trigonal Ta3Co7FeAl (space group P3m1, no. 156)
functional: HSE06 hybrid DFT
heat of formation: -0.2 eV atom⁻¹

InAl2Sb3 (space group Imm2)
functional: r2SCAN meta-GGA
lowest zone-centre optic mode frequency (negative when imaginary): 52.42 cm⁻¹

monoclinic VSCl (space group C2/m, no. 12), -2.4% [010] uniaxial strain, lateral dimensions fixed
functional: PBEsol+DMFT
largest long-lived d-shell local moment in the paramagnetic state: 0.629 μB
maximum short-time (τ = 0) d-shell moment: 1.873 μB
quasiparticle mass enhancement: 1.780

hexagonal tungstia (space group P6/mmm, no. 191), +3.38% [1-100]/[0001] shear strain
functional: GW (G₀W₀@PBEsol)
calculated minimum direct band gap: 2.144 eV
observed: unstrained WO3 (P21/c): smallest direct gap = 3.5 eV (direct optical gap, photoelectrochemical)

GeSi5 (space group P3m1), +1.2% uniaxial strain along [11-20]
functional: r2SCAN meta-GGA
average transverse strain: -0.211 %

SrIrPd (space group Imma)
functional: DFT (PBEsol)
lowest zone-centre optic mode frequency (negative when imaginary): 98.18 cm⁻¹

rhombohedral Ag8In3Sb (space group R3m, no. 160)
functional: PET-MAD-S 1.6 (machine-learned potential)
atomic volume: 20 A^3/atom

trigonal SiC (carborundum) (space group P3m1, no. 156)
functional: r2SCAN meta-GGA
atomic volume: 10 A^3/atom
observed: SiC (24-layer polytype, R3m): volume = 10.37 Å³/atom (diffraction)

rhombohedral GaP (gallium monophosphide) (space group R-3m, no. 166)
functional: DFT (PBEsol)
remark: doubtful
total (electronic + ionic) dielectric constant: 14
observed: GaP (zinc blende, F-43m): static permittivity = 11.11 (300 K)

orthorhombic Ta2Se5 (space group Pmmn, no. 59), under biaxial strain of -3% in the (001) plane, other dimensions fixed
functional: rVV10
elastic strain energy: 13.34 meV atom⁻¹
average in-plane stress (tensile positive): -2.273 GPa

orthorhombic Zr3VO (space group Cmcm, no. 63), magnetic moments reversed on every other (001) plane
functional: DFT (PBEsol)
atomic volume: 17 A^3/atom

rhombohedral Ru3Co2Al5 (space group R-3m, no. 166), under an applied pressure of 12 GPa
functional: LAK
near-Fermi-level density of states (DOS, window half-width ≈ 0.2 eV): 0.435 states/eV per atom

orthorhombic Cs4AuH3 (space group Fmmm, no. 69), Fmmm ordered phase
functional: PET-OMat-S (machine-learned potential)
atomic volume: 38 A^3/atom

orthorhombic HfO2 (hafnium(IV) oxide) (space group Pbcn, no. 60), +1.5% [001] uniaxial strain, lateral dimensions fixed
functional: DD-RSH-CAM
calculated band gap: 7.4 eV
observed: HfO2 (phase not stated): band gap = 6.0 eV (gate dielectric)

triclinic InSbS4 (space group P-1, no. 2)
functional: BEEF-vdW
calculated band gap: 0.0 eV

NbPt3 (space group Pmmn)
functional: PET-OMat-S (machine-learned potential)
heat of formation: -0.7 eV atom⁻¹

rhombohedral SrPdF6 (space group R-3, no. 148)
functional: r2SCAN meta-GGA
calculated minimum direct band gap: 2.665 eV

trigonal Co4Pd3Ni3 (space group P3m1, no. 156)
functional: PET-OMat-S (machine-learned potential)
heat of formation: 0.1 eV atom⁻¹

TaW4S9Te (space group R3m)
functional: r²SCAN+D3(BJ)
lattice parameter a: 3.235 angstrom
c: 93.29 angstrom
mass per unit volume: 7.851 g cm⁻³
average nearest-neighbor distance ⟨dNN⟩: 2.440 angstrom

orthorhombic MnPt (platinum manganese) (space group Amm2, no. 38)
functional: optPBE-vdW
remark: not the ground state
near-Fermi-level density of states (DOS, window half-width ≈ 0.2 eV): 0.862 states/eV per atom
DOS spin polarization near EF: -7.13 %
largest single-site spin moment (m_max): 3.776 μB
observed: MnPt (P4/mmm): ordered moment = 4.3 μB (for Mn, atomically ordered)

T′-lanthanum copper oxide (space group I4/mmm, no. 139)
functional: PBEsol+DMFT
largest long-lived d-shell local moment in the paramagnetic state: 0.166 μB
maximum short-time (τ = 0) d-shell moment: 0.741 μB
quasiparticle mass enhancement: 1.537

trigonal TiVSn2S8 (space group P-3m1, no. 164), ε_biax = -2.4% in the (0001) plane
functional: r²SCAN+D3(BJ)
near-Fermi-level density of states (DOS, window half-width ≈ 0.4 eV): 0.227 states/eV per atom
DOS spin polarization near EF: 71.63 %
largest single-site spin moment (m_max): 1.259 μB

monoclinic Ca2LaScCu2Se6 (space group Pm, no. 6)
functional: r2SCAN meta-GGA
heat of formation: -1.7 eV atom⁻¹

tetragonal MoRhNi2 (space group P4/mmm, no. 123)
functional: PET-OMat-S (machine-learned potential)
lowest zone-centre optic mode frequency (negative when imaginary): 122.4 cm⁻¹